Computed values

| Crystal | Symmetry | System | Functional | Remark | Result | lab value |
|---|---|---|---|---|---|---|
| ordered Ta0.5Nb0.5N | C2 | [100] axis strained by -3.6%, remaining dimensions unchanged | PBE0@PBE | doubtful: the step to a band edge, which was taken from another method's bands, may not hold here | computed band gap 1.68 eV | - |
| Fe2Co2Pd3Ni | P2/m | +0.8% (001) biaxial strain | PW91 | - | average volume per atom 13.2 Å^3/atom | - |
| LaMn2Ag3 | P6/mmm | - | GGA-PBE | - | computed band gap 0.00 eV | - |
| LaAgSb2 | P4/nmm | - | SCAN | doubtful | density of electronic states g(E) within roughly 0.2 eV on either side of the Fermi level 0.215 states/eV per atom | - |
| ZrGeO4 | I-4m2 | - | GGA-PBEsol | doubtful | directionally averaged hole effective mass (harmonic mean) 5.461 mₑ | - |
| HfTi2Si3 | Cmmm | - | LDA | - | density of electronic states g(E) within roughly 0.2 eV on either side of the Fermi level 0.524 states/eV per atom | - |
| LiLaVAs2 | Pmmm | - | LDA | - | average volume per atom 18.4 Å^3/atom | - |
| tausonite (STO) | - | - | PET-OMat-S+D3(BJ) (machine-learned potential) | - | frequency of the lowest Γ-point optical mode (negative values denote imaginary frequencies) -79.94 cm^-1 | - |
| rock-salt thallium(I) chloride | Fm-3m | - | PET-MAD-S 1.6 (machine-learned potential) | - | formation energy per atom -1.19 eV atom⁻¹ | TlCl (CsCl type, Pm-3m): formation enthalpy = -204 kJ/mol |
| ordered Cd0.5Hg0.5S | P-4m2 | -2.25% (001) biaxial strain | GGA-PBEsol | doubtful: the gap is so narrow that the bands may be crossed or inverted | computed band gap 0.14 eV | - |
| Pb2ZrTiO6 | P4/mmm | - | WC | - | computed band gap 2.19 eV | - |
| Ti2CoAl | P4/mmm | - | GGA-PBEsol | - | density of electronic states g(E) within roughly 0.2 eV on either side of the Fermi level 1.210 states/eV per atom; Fermi-surface average of vF 2.546 10⁵ m/s | - |
| W3CrN4 | P3m1 | - | GGA-PBE | - | computed band gap 0.00 eV | - |
| ordered Mg0.2Zn0.8S | R3m | +1.5% (0001) biaxial strain | PBE+D3(BJ) | - | directionally averaged hole effective mass (harmonic mean) 0.464 mₑ | - |
| Rb4Pd3Ni3S8 | C2 | - | r²SCAN | - | me* 1.05 mₑ | - |
| In4P2AsSb | P-4m2 | +1.5% (001) biaxial strain | r²SCAN | - | frequency of the lowest Γ-point optical mode (negative values denote imaginary frequencies) 43.73 cm^-1 | - |
| NiCu | P-6m2 | - | GGA-PBE | doubtful | density of electronic states g(E) within roughly 0.2 eV on either side of the Fermi level 0.817 states/eV per atom; maximum site-projected spin moment 0.001 μB; spin polarization ratio near the Fermi energy -27.89 % | - |
| HfNbN2 | P-6m2 | - | optB88-vdW | - | average volume per atom 11.5 Å^3/atom | - |
| Sc2PbTiO6 | Pmn21 | - | MACE-MPA-0 (machine-learned potential) | - | average volume per atom 12.4 Å^3/atom | - |
| ZrSn2S3Se3 | P3m1 | - | HSE | - | computed band gap 0.88 eV | - |
| Gd4PtGa12 | Im-3m | - | PBE+U | - | formation energy per atom -0.61 eV atom⁻¹ | - |
| SbAsP2Cl2 | P-6m2 | - | PBE+D3(BJ) | - | average volume per atom 24.4 Å^3/atom | - |
| hexagonal tungsten disilicide | - | +0.75% (10-10) biaxial strain | GGA-PBEsol | - | average volume per atom 13.5 Å^3/atom | unstrained WSi2 (I4/mmm): volume = 13.48 Å³/atom (diffraction) |
| Ni2PdSn | F-43m | - | MACE-MPA-0 (machine-learned potential) | without LO-TO splitting | maximum zone-center phonon frequency (no LO-TO splitting) 187 cm^-1 | - |